Computed values

Q: What does rVV10 give for C₁₂H₁₀Cl₂ZnN₂O₄ (space group P1̄, #2) (on the lattice of C12H10Cl2HgN2O4)?
A: The hole eff. mass (directional harmonic avg.) is 4.506 m_0.

Q: What does r2SCAN+D3(BJ)-ATM give for Lu₄CGa₂ (space group I4/mmm, #139)?
A: The density of states within about 0.2 eV of the Fermi energy is 0.291 states/eV per atom.

Task: estimate the vdW-DF result for YCrO₃ (space group Pnma, #62) (remark: not the ground state).
Answer: calculated bandgap 1.27 eV

Q: What does SevenNet-l3i5 (machine-learned potential) give for Ti₃WCo₂Ge₃ (space group Amm2, #38)?
A: The E_form is -0.58 eV/atom.

Q: What does rVV10 give for Cu₂Sn₃ZnO₆ (space group P4mm, #99)?
A: The calculated bandgap is 0.00 eV.

Task: estimate the PET-OMAD-S (machine-learned potential) result for Cd₂Zn₂STe₃ (space group R3m, #160).
Answer: compression modulus 46 GPa

Q: What does MS-PBEl give for rock-salt ZnSe?
A: The cell volume per atom is 19.1 Å^3/atom.
In the lab, ZnSe (F-43m) shows a volume of 22.76 Å³/atom (diffraction).

Q: What does MACE-MPA-0 (machine-learned potential) give for MgTaRu₂ (space group Fm3̄m, #225)?
A: The compression modulus is 215 GPa.

Task: estimate the PET-OMat-S (machine-learned potential) result for CoNiAg₆ (space group Cmmm, #65).
Answer: lowest optical-branch frequency at the BZ center (negative for an imaginary mode) -53.35 1/cm

Task: estimate the HSE06 result for BaAl₄O₇ (space group C2/c, #15) (+2.4% uniaxial strain along [001]).
Answer: first-shell Al bond distance (max.) 1.820 Å and average transverse strain -0.572 %

Task: estimate the AM05 result for KBe₄As₃ (space group P4/mmm, #123).
Answer: calculated bandgap 0.36 eV

Q: What does rMS-RPBEl give for V₂MoTe₆ (space group C2/m, #12) (+1.5% uniaxial strain along [100])?
A: The density of states within about 0.2 eV of the Fermi energy is 0.362 states/eV per atom.

Q: What does PBEsol give for Mn₂GeIn (space group P4/mmm, #123) (remark: without LO-TO splitting)?
A: The highest-frequency Γ mode without LO–TO splitting is 232 1/cm.

Task: estimate the PBEsol+DMFT result for Pb₂CoSbO₆ (space group Fm3̄m, #225).
Answer: long-time d-shell moment in the paramagnet (maximum over sites) 3.703 Bohr magnetons and maximum instantaneous local moment of a d shell 3.739 Bohr magnetons

Q: What does r2SCAN give for Ti₄ZnRh (space group P4/nmm, #129)?
A: The a-axis lattice constant is 3.048 Å, the lattice constant c is 20.26 Å, the crystallographic density Dx is 6.349 g/cm³, the mean NN distance is 2.711 Å, the minimum first-shell distance around Rh is 2.678 Å and the first-shell Rh bond distance (max.) is 2.680 Å.

Task: estimate the r2SCAN result for Cu₃Ni₃Sn₂ (space group Pm, #6) (+2.4% biaxial strain in the (010) plane).
Answer: first-shell Cu bond distance (max.) 2.957 Å and out-of-plane strain normal to (010) -2.088 %